Within optB88-vdW, At3 Ba4 Cl1 H4 (space group I4mm) is found to have a volume per atom of 29.6 Å³/atom.
Within PBEsol, HfNb2Mo3 (space group Amm2) is found to have a volume per atom of 16.8 Å³/atom.
ordered In0.2Ga0.6Al0.2Sb (space group R3m) (+1% (0001) biaxial strain) was studied in HISS, where its volume per atom equals 30.1 Å³/atom.
Within rev-vdW-DF2, CdCN2 (space group R-3m) (+0.5% biaxial strain in the (0001) plane) is found to have a volume per atom of 13.6 Å³/atom. In the lab, unstrained CdCN2 (R-3m) shows a volume of 13.10 Å³/atom (diffraction).
Within MACE-MPA-0 (machine-learned potential), Pb2 S2 Sn1 Te1 (space group P-3m1) is found to have a volume per atom of 29.1 Å³/atom.
Within PBEsol, In2 Lu1 N4 Sc1 (space group Cmmm) is found to have a volume per atom of 12.4 Å³/atom.
BaPdCuGa (space group R3m) (+1.5% biaxial strain in the (0001) plane) was studied in TM, where its volume per atom equals 23.2 Å³/atom.
Within MACE-MPA-0 (machine-learned potential), Al1 As7 In3 Ti3 (space group R3m) is found to have a volume per atom of 25.5 Å³/atom.
Ba3 Hf2 O7 (space group I4/mmm) was studied in PBEsol, where its volume per atom equals 15.5 Å³/atom.
Cu1 Si1 Sr1 (space group P4/nmm) was studied in LDA, where its volume per atom equals 20.3 Å³/atom.
silicon monophosphide (space group R-3m) was studied in rev-vdW-DF2, where its volume per atom equals 20.4 Å³/atom. In the lab, SiP (Cmc21) shows a volume of 20.64 Å³/atom (293 K, diffraction).
Within Tersoff (force field), Ge1 Si2 (space group I41/amd) (under uniaxial strain of -2% in the [100] direction) is found to have a volume per atom of 20.6 Å³/atom.
Within SevenNet-0 (machine-learned potential), Ga3 P2 Sb1 (space group Cm) is found to have a volume per atom of 23.2 Å³/atom.
BaAgZnGa2 (space group I-4m2) was studied in r2SCAN+SOC, where its volume per atom equals 22.7 Å³/atom.
Ge3 O4 (space group P21/c) was studied in r2SCAN+rVV10, where its volume per atom equals 12.7 Å³/atom.
Li1 Mg1 Sb1 (space group P63mc) was studied in WC, where its volume per atom equals 23.7 Å³/atom.
Within HISS, SrPd2Pt2Ag (space group Imm2) is found to have a volume per atom of 18.5 Å³/atom.
Within PBEsol, Ga1 Ni1 Sb1 (space group R-3m) is found to have a volume per atom of 17.6 Å³/atom.
Within PET-OMat-S (machine-learned potential), scandium orthoaluminate (space group R3c) is found to have a volume per atom of 10.0 Å³/atom. Experiment gives ScAlO3 (Pnma) a volume of 9.30 Å³/atom (293 K, diffraction).
ordered Ga0.25Al0.75As (space group P3m1) was studied in GFN1-xTB (tight binding), where its volume per atom equals 22.2 Å³/atom.
Within LDA, Al1 F6 Sc1 (space group Fm-3m) is found to have a volume per atom of 13.3 Å³/atom.
Mg5S2Se3 (space group Imm2) was studied in SOGGA, where its volume per atom equals 24.5 Å³/atom.
ordered Ga0.5Al0.5As0.5Sb0.5 (space group Pmm2) was studied in r2SCAN-L, where its volume per atom equals 25.9 Å³/atom.
epsilon-Ag3Sn (+1% (001) biaxial strain) was studied in MACE-MPA-0 (machine-learned potential), where its volume per atom equals 19.6 Å³/atom. When unstrained Ag3Sn (Pmmn) is measured, the volume is 18.49 Å³/atom (diffraction).
Within HSE06, In2 N6 Sc3 Y1 (space group P2/m) is found to have a volume per atom of 12.2 Å³/atom.
O3 P1 Sc1 (space group R3m) was studied in r2SCAN+D3(BJ)-ATM, where its volume per atom equals 14.0 Å³/atom.
Within PBEsol, Eu4 Mg1 Se2 Te3 (space group R3m) is found to have a volume per atom of 28.9 Å³/atom.
Pd2Al3Sn (space group Pn-3m) was studied in HSE06, where its volume per atom equals 18.3 Å³/atom.
Cu1 Ti4 (space group I4/m) was studied in SOGGA, where its volume per atom equals 15.4 Å³/atom.
Within PET-MAD-S 1.6 (machine-learned potential), Hf1 In5 (space group Cmmm) is found to have a volume per atom of 22.9 Å³/atom.
TiSn2SSe5 (space group P3m1) was studied in rVV10, where its volume per atom equals 25.1 Å³/atom.
Al1 In2 P3 (space group P-3m1) was studied in r2SCAN+rVV10, where its volume per atom equals 19.0 Å³/atom.